r²SCAN+rVV10 gives Ga$_{4}$GeAs$_{2}$Te (I$\bar{4}$2m) an enthalpy of formation of -0.32 eV atom⁻¹. DFT-r2SCAN predicts that Nb13In3 (Amm2) has an enthalpy of formation of -0.01 eV atom⁻¹. DFT-r2SCAN predicts that Ac3Pt8Au (R3m) has an enthalpy of formation of -0.97 eV atom⁻¹. r²SCAN+rVV10 predicts that Ba2Nd3Te6 (C2/m) has an enthalpy of formation of -1.85 eV atom⁻¹. DFT-r2SCAN predicts that Na$_{3}$BiO$_{4}$ (P2/c) has an enthalpy of formation of -1.53 eV atom⁻¹. Measurements on it find a formation enthalpy of -288 kcal/mol (298 K). r²SCAN+rVV10 predicts that NaRhO2 (P63/mmc) has an enthalpy of formation of -1.36 eV atom⁻¹. r²SCAN+rVV10 predicts that Zn2Sn2SbAs3 (C2) has an enthalpy of formation of -0.19 eV atom⁻¹. DFT-r2SCAN predicts that Ge4Te3S (P2/c) has an enthalpy of formation of -0.03 eV atom⁻¹. DFT-r2SCAN gives LiScSi$_{2}$ (Cmcm) an enthalpy of formation of -0.50 eV atom⁻¹. DFT-HSE06 predicts that SrYScTe4 (P2/m) has an enthalpy of formation of -1.65 eV atom⁻¹. HSE06+D3 gives CdAlAsSe (R3m) an enthalpy of formation of -0.60 eV atom⁻¹. r²SCAN+rVV10 predicts that B2 LaZn has an enthalpy of formation of -0.32 eV atom⁻¹. As measured, it has a formation enthalpy of -60 kJ/mol (give or take 0.053, at 298 K, by solution calorimetry in tin). r²SCAN+U predicts that CaMn4O8 (P-1) has an enthalpy of formation of -2.16 eV atom⁻¹. r²SCAN+U predicts that CsTiVF6 (Imma) has an enthalpy of formation of -3.38 eV atom⁻¹. r²SCAN+rVV10 predicts that Rb$_{2}$TcCl$_{6}$ (Fm$\bar{3}$m) has an enthalpy of formation of -1.75 eV atom⁻¹. r²SCAN+rVV10 predicts that RbGa(SeO4)2 (P321) has an enthalpy of formation of -1.22 eV atom⁻¹.